Calculated properties

formula & symmetry & case & functional & remark & result & measured \\
\hline
MoCrSi$_2$ & P2$_1$ & (001) face, film 4.7 angstroms in thickness & DFT-PBEsol & - & γ$_{surf}$ 2.44 J/m2 & - \\
WSSe & - & neutral point defect V$_{\mathrm{W}}$ in a sheet, 36-atom supercell, elemental reference states & DFT-r2SCAN & - & formation enthalpy 5.98 eV & - \\
PdNiGeSi & Pmc2$_1$ & - & DFT-PBEsol & - & cell parameter a 3.433 Å; unit cell dimension b 5.914 Å; unit cell dimension c 5.440 Å; density ρ 7.993 g/cm3; average nearest-neighbour interatomic distance 2.358 Å; minimum atomic pair distance r$_{min}$ 2.314 Å & - \\
Au$_3$Cd & Pm$\bar{3}$m & (111) face, film 9.7 angstroms in thickness & PW91 & doubtful: it includes the strain energy of another functional's geometry & γ$_{surf}$ 0.62 J/m2 & - \\
ordered Rb$_2$Se$_{0.75}$S$_{0.25}$ & Pm$\bar{3}$m & - & DFT-PBE & doubtful & hole eff. mass (directional harmonic avg.) 2.839 mₑ & - \\
Sr$_2$ZrTiO$_6$ & I4/m & (100) face, film 11.4 angstroms in thickness & DFT-r2SCAN & - & γ$_{surf}$ 1.19 J/m2 & - \\
CdTl3InAs4Se & R3m & - & MACE-MPA-0+D3(BJ) (machine-learned potential) & - & volume 29.6 Å3/atom & - \\
β-silicon nitride & - & (0001) face, film 5.8 angstroms in thickness & DFT-PBEsol & - & EA 3.89 eV & Si3N4 (amorphous): electron affinity 2.1 eV \\
NbTiO4 & Cmmm & (100) surface, 9.9 Å film & DFT-PBEsol & - & average nearest-neighbour interatomic distance 1.917 Å; distance between the top and bottom atomic planes of the slab 9.118 Å; minimum atomic pair distance r$_{min}$ 1.817 Å & - \\
L12 TiZn3 & Pm-3m & (111) surface, 4.5 Å film & DFT-PBEsol & - & γ$_{surf}$ 1.44 J/m2 & - \\
BiSbSe$_2$Te & R$\bar{3}$m & ultrathin sheet, 2L & HSE06@PBE & - & calculated direct gap E$_g$,dir 0.847 eV & bulk BiSbSe2Te (tetradymite solid solution, R-3m): band gap 0.3 eV (77 K, scanning tunneling spectroscopy) \\
MgV$_2$O$_6$ (magnesium metavanadate) & C2/m & neutral point defect Vac$_{\mathrm{V}}$, periodic cell with 27 atoms & PBEsol+U & - & total spin magnetic moment of the cell 1 Bohr magnetons; maximum site-projected spin moment 0.571 Bohr magnetons & - \\
Sn2SSeTe2 & P3m1, trigonal & neutral Te vacancy (VTe) (site 1 of 2), 24-atom supercell & PBE+D3(BJ) & - & density of states N(E) averaged over approximately E$_F$ ± 0.4 eV 0.408 states/eV per atom & - \\
Sc$_2$PtZn & Fm$\bar{3}$m & (110) face, film 6.9 angstroms in thickness & DFT-PBEsol & - & density of states N(E) averaged over approximately E$_F$ ± 0.2 eV 0.901 states/eV per atom & - \\
wurtzite aluminum nitride & - & (10$\bar{1}$0) face, film 13.5 angstroms in thickness & DFT-PBEsol & - & valence band maximum below the vacuum level 5.72 eV & AlN (P63mc): ionisation energy 9.5 eV (air-exposed epitaxial film, unchanged after sputter and anneal, synchrotron ARUPS) \\
Sc$_2$Ge$_2$Te$_5$ & P$\bar{3}$m1 & neutral point defect Ge$_{\mathrm{i}}$, 36-atom supercell, elemental reference states & PET-OMAD-S (machine-learned potential) & doubtful: it includes the strain energy of another functional's geometry & formation enthalpy 0.39 eV & - \\